| Compound | Symmetry | Case | Method | Remark | Result | measured |
|---|---|---|---|---|---|---|
| AuBiCa2 (110) | Fm-3m, no. 225 | 5.3 Å thick film | vdW-DF2 | - | EA 3.6 eV | - |
| AuSr2 (001) | Pnnm, no. 58 | 6.7 Å thick film | optB88-vdW | - | electronic density of states near the Fermi level (within about 0.2 eV) 0.723 states/eV per atom | - |
| fluorite-type magnesium difluoride | - | - | PET-OMAD-S (machine-learned potential) | - | volume 10 Å^3/atom | MgF2 (P42/mnm): volume = 10.87 Å³/atom (diffraction) |
| ordered Hf0.5Ti0.5Pd2Al (11-20) | P-6m2, no. 187 | 4.2 Å thick film | r2SCAN+D3(BJ) | - | electronic density of states near the Fermi level (within about 0.2 eV) 0.888 states/eV per atom | - |
| BaO3Pd | P63mc, no. 186 | - | r2SCAN | - | heat of formation -1.7 eV atom⁻¹ | - |
| cadmium monosulfide | P42/mnm, no. 136 | - | Stillinger-Weber (force field) | - | compression modulus 64 GPa | CdS (hexagonal, P63mc): bulk modulus = 59 GPa (polycrystal, 293 K) |
| SrCaAuSi3 | Fmmm | As substituting for Si (site 1 of 2), 1 in 12 | PBEsol | - | substitutional energy -0.1 eV | - |
| Cs2TiF6 | Fm-3m | (110) surface, 12.7 Å film | r2SCAN+D3(BJ)-ATM+SOC | - | ionisation energy 8.7 eV | - |
| Al3Ge2Hf3Pt (10-10) | P-62m, no. 189 | 11.7 Å thick film | PBEsol | - | E_surf 1.5 J/m2 | - |
| NbPdZn2 | P4/mmm | - | HSE06 | - | electronic density of states near the Fermi level (within about 0.2 eV) 0.309 states/eV per atom; avg. Fermi velocity v_F 6.453 10⁵ m/s | - |
| BaCu4P2 (110) | C2/m, no. 12 | 11.4 Å thick film | PBEsol | - | electron work function 4.5 eV | - |
| Al3V4 | I4/mmm, no. 139 | - | SevenNet-l3i5 (machine-learned potential) | without LO-TO splitting | maximum zone-center phonon frequency (no LO-TO splitting) 323 cm^-1 | - |
| scheelite-type gadolinium orthovanadate (001) | - | 11.3 Å thick film | BEEF-vdW | doubtful: it includes the strain energy of another functional's geometry | E_surf 0.6 J/m2 | - |
| BaGa4Pd3 | P4/mmm, no. 123 | neutral Ba_i center, 32-atom host supercell | HSE06 | - | electronic density of states near the Fermi level (within about 0.4 eV) 0.375 states/eV per atom | - |
| W2SiGe3 | Amm2 | - | r2SCAN | - | calculated band gap 0.0 eV | - |
| Ca2Ga2Mg2Sr | R-3m, no. 166 | - | PET-OMat-S (machine-learned potential) | - | lowest zone-center optical phonon frequency (negative if imaginary) 69.09 cm^-1 | - |
| Co4Al3SiGe4 | I-42m | - | LAK | - | electronic density of states near the Fermi level (within about 0.4 eV) 0.593 states/eV per atom | - |
| CoLi6O4 | P42/nmc, no. 137 | Cd_Li center (site 2 of 2), 1/24 substitution | HSE06 | - | unit-cell edge length a 6.579 Å; c 4.676 Å; average nearest-neighbor distance at the 4-coordinate dopant site 2.301 Å; per-atom volume change ΔV/V_0 3.896 % | - |
| Ag6Au2Mn (001) | C2/m, no. 12 | 6.0 Å thick film | r2SCAN | - | electron work function 4.4 eV | - |
| double perovskite La2LiO6Ru | - | neutral V_La center, 40-atom host supercell | r2SCAN | not the ground state | net spin magnetic moment per cell 9 μ_B; maximum spin magnetic moment on a single atom 1.507 μ_B | - |
| BaAgSb | P63/mmc | Ni substituting for Ag, 1 in 8 | r2SCAN | doubtful: the moment doesn't fit the electron count, so bands are partly filled on this k-mesh | net spin magnetic moment per cell 0.556 μ_B; maximum spin magnetic moment on a single atom 0.403 μ_B | - |
| AlS2Sn (11-20) | R-3m, no. 166 | 5.2 Å thick film | SCAN+rVV10 | - | electron work function 5.2 eV | - |
| Ta2NbRu3 | P4/mmm | (110) surface, 4.3 Å film | r2SCAN | - | electron work function 4.4 eV | - |
| InGa4As4Sb | Cm | neutral As vacancy (site 4 of 4), 30-atom cell | mBEEF | - | calculated largest spacing between adjacent energy levels near the Fermi level 0.225 eV; calculated E_gap (HOMO-LUMO) 0.000 eV | - |